Calculated properties

TaNb3V2N6 (space group P3m1) was studied in PBE, where its ΔEf equals -1.12 eV atom⁻¹. Within PBEsol, the v_N^0 defect (next to 1 In and 5 Sc) in Sc5InN6 (space group C2/m) (24-atom simulation cell, with respect to the elemental phases) is found to have a defect formation enthalpy ΔHf of 2.92 eV. Cu2WS2Se2 (space group Fmm2) was studied in PET-MAD-S 1.6+D3(BJ) (machine-learned potential), where its Voigt–Reuss–Hill shear modulus equals 18.67 GPa and its Hill-averaged Young's modulus equals 46.34 GPa. Within r2SCAN, Nb3Ir (space group Pm-3n) is found to have an electronic density of states near the Fermi level (within about 0.4 eV) of 0.667 states/eV per atom. The Ir_Ni defect in C15 HfNi2 (space group Fd-3m) (1 of 16 replaced) was studied in PBE, where its electronic density of states near the Fermi level (within about 0.4 eV) equals 0.782 states/eV per atom. The Cu_i^0 defect in GeSi5 (space group I-4m2) (supercell of 30 atoms, under germanium-rich conditions) was studied in MACE-MPA-0 (machine-learned potential), where its defect formation enthalpy ΔHf equals 1.21 eV. Within r2SCAN, MoAlB MAB phase is found to have an electronic density of states near the Fermi level (within about 0.2 eV) of 0.208 states/eV per atom. Within EAM (force field), a (001)-oriented Cu3Al2 surface (space group C2/m) (slab thickness = 12.9 Å) is found to have a surface energy γ of 1.56 J m-2. Within PBEsol, ZrWTi2C4 (space group R-3m) is found to have a lattice parameter a of 3.108 Å, a unit-cell parameter c of 30.52 Å, a volumetric mass density of 8.171 g/cm³, an average nearest-neighbor distance of 2.181 Å and a minimum nearest-neighbour distance of 2.162 Å. Within PBEsol, TiNbRu2 (space group P4/mmm) is found to have a V/N of 14.7 Å³/atom. A neutral Mo vacancy (site 1 of 2) in TiMo3S8 (space group P-6m2) (36-atom cell) was studied in LAK, where its electronic density of states near the Fermi level (within about 0.4 eV) equals 0.328 states/eV per atom. CdIn2SeS3 (space group P1) was studied in r2SCAN, where its ΔEf equals -0.76 eV atom⁻¹. The As_S defect (site 1 of 3) in ZnS (space group R3m) (1 of 12 replaced) was studied in TPSS (remark: doubtful: the moment doesn't fit the electron count, so bands are partly filled on this k-mesh), where its total spin moment ms of the cell equals 0.556 μB and its largest local spin magnetic moment μ_spin equals 0.149 μB. NaAuCu2Hg2I8 (space group F222) was studied in PBE, where its me* equals 0.18 m₀. The Sb_Se defect in a sheet of Sn2PtS4Se2 (1 of 6 replaced) was studied in HSE06 (remark: doubtful), where its VBM depth below vacuum equals 6.03 eV. The Ni_Rh defect in α-Rh2O3 (1 of 16 replaced) was studied in PBEsol, where its total spin moment ms of the cell equals 1.066 μB and its largest local spin magnetic moment μ_spin equals 0.979 μB. a (11-20)-oriented NbSiC2 surface (space group P6_3mc) (slab thickness = 8.0 Å) was studied in PBE, where its E_vac − EF equals 3.78 eV. The Zn_Al defect (site 3 of 3) in Al7Te10 (space group R32) (1 of 14 replaced) was studied in PBEsol, where its ΔE_sub equals 0.60 eV. rock-salt BaSe (space group Fm-3m) was studied in HSE06@PBE, where its calculated Eg^dir equals 3.039 eV. When BaSe (Fm-3m) is measured, the smallest direct gap is 3.66 eV (NaCl structure, 2 K, at X). Hf2TiSnS4Se4 (space group Cm) was studied in LDA, where its V/N equals 22.0 Å³/atom. Within HSEsol, a (100)-oriented ordered ZnSe0.8Te0.2 surface (space group I-4m2) (slab thickness = 6.1 Å) is found to have a VBM depth below vacuum of 5.86 eV. GaVC2 (space group P6_3mc) was studied in PBEsol (remark: doubtful), where its unit-cell parameter c equals 10.09 Å. Within r2SCAN+D3(BJ)-ATM, chalcopyrite CuAlSe2 (space group I-42d) is found to have a V/N of 21.4 Å³/atom. Experiment gives CuAlSe2 (I-42d) a volume of 21.54 Å³/atom (diffraction). Within PBE, ordered ZnS0.8Se0.2 (space group R3m) is found to have a ΔEf of -0.78 eV atom⁻¹. V substituting for Zr in ZrWC2 (space group R-3m) (1 in 7) was studied in MACE-MPA-0 (machine-learned potential), where its ΔE_sub equals 1.04 eV. Within r2SCAN+rVV10, a (010)-oriented MgGeP2 surface (space group Pna2_1) (slab thickness = 16.3 Å) is found to have a VBM depth below vacuum of 5.67 eV. Within PBE, a (11-20)-oriented Ca2P surface (space group R-3m) (slab thickness = 18.7 Å) is found to have an E_vac − EF of 2.94 eV. A neutral Hf vacancy in HfNbCN (space group P-6m2) (32-atom cell, from the pure elements) was studied in MACE-MPA-0 (machine-learned potential), where its defect formation enthalpy ΔHf equals 4.70 eV. a (100)-oriented C49 TiSi2 surface (space group Cmcm) (slab thickness = 5.3 Å) was studied in RPBE (remark: doubtful: it includes the strain energy of another functional's geometry), where its surface energy γ equals 1.90 J m-2. Within PBEsol, the v_Sn^0 defect in D019 Mg3Sn (supercell of 24 atoms, under tin-rich conditions) is found to have a defect formation enthalpy ΔHf of 1.58 eV. AlSb (space group F-43m) was studied in PBEsol, where its lattice parameter a equals 6.169 Å. As measured, AlSb (F-43m) has a = 6.136 Å (sphalerite, 298 K). A neutral Zn-on-Si antisite in CdZnSiO4 (space group I212121) (28-atom cell) was studied in PBE, where its total spin moment ms of the cell equals 2 μB and its largest local spin magnetic moment μ_spin equals 0.397 μB.